First-principles data

Crystal  Symmetry  Case  Functional  Remark  Result  experimental value
chlorine  I$\bar{4}$3m  -  HSE06+D3  -  average volume per atom 54.5 Å³ per atom  Cl (Cmce): volume 28.86 Å³/atom (113 K, diffraction)
HfIn$_{2}$MgO$_{6}$  R$\bar{3}$  -0.5% [1$\bar{1}$00] uniaxial strain  optB88-vdW  doubtful  directionally averaged hole effective mass (harmonic mean) 1.642 m_e  -